DFT results

1. magnesium niobium nitride MgNbN2 [P63/mmc, hexagonal]: DFT (r2SCAN) max. atomic moment 0.30 μB, magnetisation μ0M 0.00 T, magnitude of the spin polarisation of the Fermi-level density of states 0.00 %, energy by which FM order is favored over the best competing order -4.7 meV per magnetic atom
2. zinc-blende BeSe [F-43m], temperature: 300: Boltzmann equation in r²SCAN mean phonon thermal conductivity at 300 K calculated with the r2SCAN functional 100.0 W m-1 K-1, smallest eigenvalue of the κL tensor at 300 K (r2SCAN-BTE) 99.98 W m-1 K-1, highest-to-lowest directional ratio of lattice thermal conductivity κl at 300 K obtained by solving the BTE with r2SCAN force constants 1.00, ⟨Γ/ω⟩ (phonon BTE, r2SCAN, 300 K) 0.20 %, r2SCAN BTE coherent share of κ_lat at 300 K 0.34 %
3. Be2Ge3O8 [P21/c, monoclinic]: DFT (r2SCAN) E_form -2.10 eV/atom
4. gallium vanadium oxide GaVO4 [Cmcm, orthorhombic]: r²SCAN+U ε∞ 4.14, lowest optic-mode frequency ω_opt,min 158 cm⁻¹, highest zone-centre vibrational frequency including the LO shift 1032 cm⁻¹, greatest of the three principal refractive indices 2.08, maximum principal value of the vanadium Born effective charge tensor 4.16 e
5. X2-Sc2SiO5: DFT (r2SCAN) net spin moment 0.00 μB per atom
6. hexagonal delafossite CuScO2: DFT (r2SCAN) average volume per atom 12.7 A^3/atom; vs measured: volume = 12.79 Å³/atom (250 K, diffraction)
7. AgI-IV: r²SCAN+rVV10, averaged at 300 K direction-averaged hole mass 0.74 m0
8. PrCuO3 [R-3c]: r²SCAN+U shear modulus 87 GPa, tensile modulus 224 GPa